{"compound": "fcc silver", "experimental value": "volume = 16.87 Å³/atom (diffraction)", "method": "r2SCAN0", "atomic volume [Å3/atom]": 17.4}
{"compound": "ZnMoO4", "space_group": "P-1", "experimental value": "volume = 14.27 Å³/atom (diffraction)", "method": "r2SCAN+D4", "atomic volume [Å3/atom]": 14.2}
{"compound": "cubic cesium tin trichloride", "system": "on the r2SCAN+rVV10 structure", "experimental value": "band gap = 2.83 eV (cubic perovskite, powder, 300 K, UV-visible diffuse reflectance)", "method": "G0W0 from r2SCAN", "calculated VBM–CBM gap [eV]": 1.87}
{"compound": "strontium thiogallate (SrGa2S4)", "space_group": "Fddd", "experimental value": "band gap = 4.4 eV (orthorhombic)", "method": "r2SCAN+D4", "calculated VBM–CBM gap [eV]": 3.26}
{"compound": "alpha-MnS", "space_group": "Fm-3m", "method": "vdW-DF-cx", "remark": "in its own antiferromagnetic order", "net magnetic moment μ [μB/atom]": 0.00}
{"compound": "rhombohedral bismuth telluride", "space_group": "R-3m", "experimental value": "volume = 33.95 Å³/atom (diffraction)", "method": "DFT (LDA)", "atomic volume [Å3/atom]": 32.7}
{"compound": "BiCu3O2(SeO3)2Cl", "space_group": "Pmmn", "method": "DFT-r2SCAN", "site-resolved spin magnetic moment of Cu [μB]": 0.68}
{"compound": "half-Heusler HfPdSn", "space_group": "F-43m", "method": "r2SCAN, corrected for spin-orbit coupling", "formation energy [eV per atom]": -0.77}